| crystal | symmetry | case | theory | remark | result | experiment |
|---|---|---|---|---|---|---|
| HfWO4 | I41md | (110) surface, 4.8 Å film | PBEsol | - | electronic density of states near the Fermi level (within about 0.2 eV) 0.571 states/eV per atom | - |
| TiCoAl | I4mm | - | HSE06 | doubtful: it includes the strain energy of another functional's geometry | heat of formation -0.3 eV per atom | - |
| Ti2Cr2C3 | C2/m | (001) surface, 9.6 Å film | SevenNet-0 (machine-learned potential) | - | specific surface energy 1.7 J m-2 | - |
| Pt$_{2}$ZnGa$_{2}$ | - | slab model of the (100) surface, ≈14-Å-thick layer with the outermost Ga substituted by Al, indices in the ordered crystal's lattice basis | r2SCAN | - | electron work function 4.8 eV | - |
| In$_{2}$SnBi$_{2}$ | C2/m | In-site Cd (Cd$_{\mathrm{In}}$) (2-fold site), 1 in every 12 substituted | LDA | doubtful | electronic density of states near the Fermi level (within about 0.4 eV) 0.438 states/eV per atom | - |
| fcc Ir | Fm-3m | - | r2SCAN | - | mean atomic volume 14 Å3/atom | volume = 14.15 Å³/atom (diffraction) |
| RaB$_{2}$SnO$_{6}$ | R-3 | O-site S (S$_{\mathrm{O}}$), 1 in every 18 substituted | PBEsol | - | computed widest gap in the density of states around E$_{F}$ 3.061 eV; computed HOMO-LUMO gap 3.061 eV | - |
| Hf$_{2}$Pt$_{8}$AlNi$_{5}$ | Cm | middle pair | r2SCAN | - | electronic density of states near the Fermi level (within about 0.4 eV) 0.651 states/eV per atom; spin polarization near the Fermi level -38.90 %; total spin magnetic moment of the cell 8.777 μB; largest local magnetic moment (spin contribution) 0.986 μB | - |
| V2MoMn | Pmma | - | HSE06 | - | bulk modulus B$_{0}$ 255 GPa | - |
| Li$_{12}$Cu$_{3}$Se$_{2}$Br$_{13}$ | P1 | dopants on nearby sites | CHGNet 0.3.0 (machine-learned potential) | - | defect–defect interaction energy (negative if attractive) 0.846 eV | - |
| B1 ScSe(110) surface | - | thickness t = 21.0 Å | LDA | - | computed bandgap energy 0.0 eV | - |
| Ba2ZnSn | Fm-3m | (110) surface, 8.7 Å film | LDA | - | computed bandgap energy 0.0 eV | - |
| NaHgF$_{3}$(11-20) surface | R3c | thickness t = 8.8 Å | r2SCAN | - | specific surface energy 0.4 J m-2 | - |
| RbKSb2S4 | C2 | neutral S interstitial, 32-atom cell, from the pure elements | PET-OMat-S+D3(BJ) (machine-learned potential) | - | formation energy 0.5 eV | - |
| Cs$_{2}$Rh$_{2}$Se$_{3}$S | Cm | - | MACE-MPA-0 (machine-learned potential) | - | heat of formation -0.6 eV per atom | - |
| PdCu | R-3m | neutral C at an interstitial site (C$_{\mathrm{i}}$), supercell of 32 atoms, under palladium-rich conditions | PET-OMat-S (machine-learned potential) | - | formation energy 1.7 eV | - |
| MoPt$_{2}$ | Cmcm | Mo-site W (W$_{\mathrm{Mo}}$), 1 in every 12 substituted | HSE06 | - | electronic density of states near the Fermi level (within about 0.4 eV) 0.402 states/eV per atom | - |
| NbTi$_{2}$C$_{3}$(10-10) surface | P-3m1 | thickness t = 10.7 Å | HSE06 | - | computed bandgap energy 0.0 eV | - |
| CdBiS$_{2}$Cl | C2/m | - | r2SCAN | - | mean atomic volume 24 Å3/atom | CdBiS2Cl (Pnma): volume = 23.76 Å³/atom (293 K, diffraction) |
| Rb$_{2}$MgMnF$_{6}$ | P4/mmm | Mg-site Ag (Ag$_{\mathrm{Mg}}$), 1 in every 4 substituted | r²SCAN+rVV10 | not the ground state | substitution energy 6.6 eV | - |
| InBi(010) surface | Pmmn | thickness t = 16.9 Å | LDA | - | electron work function 4.1 eV | - |
| Pt4SnGe3Se4 | P1 | - | r2SCAN | - | heat of formation -0.6 eV per atom | - |
| Sc5Pd4Al | P4/mmm | (110) surface, 7.0 Å film | HSE06 | - | electron work function 3.7 eV | - |
| Sc5SeS5 | C2/m | (100) surface, 16.4 Å film | LDA | doubtful: it includes the strain energy of another functional's geometry | specific surface energy 1.8 J m-2 | - |
| Zr2TiNbN4 | P4mm | (110) surface, 4.4 Å film | MACE-MPA-0 (machine-learned potential) | - | specific surface energy 1.3 J m-2 | - |
| CsAcTe$_{2}$ | R-3m | Te-site Sb (Sb$_{\mathrm{Te}}$), 12.5% Sb substitution | HISS | - | total spin magnetic moment of the cell 1 μB; largest local magnetic moment (spin contribution) 0.591 μB | - |
| Ta2Mo | P-3m1 | Zr substituting for Ta (next to 6 Mo and 2 Ta), 1 in 24 | r2SCAN | - | unit cell dimension a 4.617 Å; lattice parameter c 5.592 Å; average distance from the dopant site to its 8 nearest neighbors 2.866 Å; volumetric strain based on volume per atom 0.597 % | - |
| Ra$_{2}$TeH$_{2}$(101) surface | I4/mmm | thickness t = 12.7 Å | r2SCAN | - | E$_{vac}$ − E$_{CBM}$ 0.5 eV | - |
| CdHg$_{4}$STe$_{4}$(100) surface | Imm2 | thickness t = 9.0 Å | HSE06 | - | computed bandgap energy 1.5 eV | - |
| Mg$_{3}$In$_{2}$Ga | - | slab model of the (010) surface, ~14 Å thick ({110} of the parent tetragonal lattice), outermost Ga replaced by Ge | HISS | doubtful | electron work function 3.8 eV | - |
| TaVSi(001) surface | Pnma | thickness t = 11.8 Å | SCAN+rVV10 | - | electronic density of states near the Fermi level (within about 0.2 eV) 0.584 states/eV per atom | - |
| Au$_{2}$SnBi | Pmmn | - | BLYP | - | electronic density of states near the Fermi level (within about 0.2 eV) 0.417 states/eV per atom | - |